Cs2Co3S4 (Ibam): calculated and measured properties

Volume: calculated: r2SCAN+rVV10 23.88 Å³/atom; r²SCAN 24.56 Å³/atom | lab: 24.73 Å³/atom (diffraction)